Simulation summary

[DFT-PBEsol] tetragonal ZrAuAg₂ [I4̄m2, no. 119] (remark: without LO-TO splitting): highest-frequency Γ mode without LO–TO splitting = 180 cm-1
[DFT-PBEsol] orthorhombic Mg₂GeO₄ [Imma, no. 74] (remark: without LO-TO splitting): highest-frequency Γ mode without LO–TO splitting = 687 cm-1 [measured: Mg2GeO4 (Fd-3m): highest zone-centre phonon 777 cm⁻¹ (powder, Raman)]
[MACE-MPA-0 (machine-learned potential)] tetragonal Cu₄Sb [I4/m, no. 87] (remark: without LO-TO splitting): highest-frequency Γ mode without LO–TO splitting = 176 cm-1
[DFT-PBEsol] orthorhombic Mo₆B₃C [Amm2, no. 38] (remark: without LO-TO splitting): highest-frequency Γ mode without LO–TO splitting = 587 cm-1
[DFT (r2SCAN)] orthorhombic TaNb₂P₃ [Imm2, no. 44] (remark: without LO-TO splitting): highest-frequency Γ mode without LO–TO splitting = 400 cm-1
[PET-OMat-S (machine-learned potential)] cubic TiPtCoAl [F4̄3m, no. 216] (remark: not the ground state; without LO-TO splitting): highest-frequency Γ mode without LO–TO splitting = 287 cm-1
[rev-vdW-DF2] cubic LiScNiSi [F4̄3m, no. 216], -1.2% (001) biaxial strain (remark: without LO-TO splitting): highest-frequency Γ mode without LO–TO splitting = 458 cm-1
[DFT (r2SCAN)] magnesite (MgCO₃), under 10 GPa (remark: without LO-TO splitting): highest-frequency Γ mode without LO–TO splitting = 1504 cm-1 [measured: MgCO3 (R-3c) at ambient pressure: highest zone-centre phonon 1446 cm⁻¹ (single crystal, Raman)]
[DFT (r2SCAN)] cubic Ag₇Sn [Fm3̄m, no. 225] (remark: without LO-TO splitting): highest-frequency Γ mode without LO–TO splitting = 162 cm-1
[DFT-PBEsol] In4AlGaP2As4 [Cm], +1.5% biaxial strain in the (001) plane, other dimensions held (remark: without LO-TO splitting): highest-frequency Γ mode without LO–TO splitting = 335 cm-1
[DFT-PBEsol] Y2HfTi3Ir4 [C222], -1.6% uniaxial strain along [100] (remark: without LO-TO splitting): highest-frequency Γ mode without LO–TO splitting = 334 cm-1
[PET-MAD-S 1.6 (machine-learned potential)] tetragonal CuScTe₂ [I4̄2d, no. 122] (remark: without LO-TO splitting): highest-frequency Γ mode without LO–TO splitting = 236 cm-1
[HSE12] tetragonal Cu₃Ag [I4/mmm, no. 139] (remark: without LO-TO splitting): highest-frequency Γ mode without LO–TO splitting = 205 cm-1
[rVV10] GeSb2Te4 [R3m], +2% biaxial strain in the (0001) plane, other dimensions held (remark: without LO-TO splitting): highest-frequency Γ mode without LO–TO splitting = 163 cm-1 [measured: GeSb2Te4 (alloy, R-3m): highest zone-centre phonon 172.5 cm⁻¹ (film, Raman scattering at 633 nm)]
[DFT (r2SCAN)] orthorhombic TaRh₂ [Cmcm, no. 63], -3.6% equibiaxial strain in (010), other strain components zero (remark: without LO-TO splitting): highest-frequency Γ mode without LO–TO splitting = 266 cm-1
[hybrid DFT (HSE06)] trigonal CdBePH [P3m1, no. 156] (remark: without LO-TO splitting): highest-frequency Γ mode without LO–TO splitting = 1322 cm-1
[rVV10] SnGe3O4 [P1], +2.25% biaxial strain in the (001) plane, other dimensions held (remark: without LO-TO splitting): highest-frequency Γ mode without LO–TO splitting = 525 cm-1
[DFT (LDA)] beta-MoGe2 [I4/mmm], +1.6% uniaxial strain along [001] (remark: without LO-TO splitting): highest-frequency Γ mode without LO–TO splitting = 257 cm-1
[PBEsol+SOC] KIrS2 [R3m], -1.5% uniaxial strain along [0001] (remark: without LO-TO splitting): highest-frequency Γ mode without LO–TO splitting = 343 cm-1
[r²SCAN+D3(BJ)] monoclinic TaWSe₃S [Pm, no. 6], +1.5% equibiaxial strain in (001), other strain components zero (remark: without LO-TO splitting): highest-frequency Γ mode without LO–TO splitting = 360 cm-1
[PET-OMat-S+D3(BJ) (machine-learned potential)] tetragonal Ag₂HgGeTe₄ [I4̄2m, no. 121], +1.5% equibiaxial strain in (100), other strain components zero (remark: without LO-TO splitting): highest-frequency Γ mode without LO–TO splitting = 207 cm-1
[MACE-MPA-0 (machine-learned potential)] tetragonal CaZnAl₆ [P4/mmm, no. 123] (remark: without LO-TO splitting): highest-frequency Γ mode without LO–TO splitting = 365 cm-1
[DFT-PBEsol] Mg3PCl3 [Pm] (remark: without LO-TO splitting): highest-frequency Γ mode without LO–TO splitting = 433 cm-1
[DFT-PBEsol] tetragonal SnC [P4₂/mnm, no. 136] (remark: without LO-TO splitting): highest-frequency Γ mode without LO–TO splitting = 686 cm-1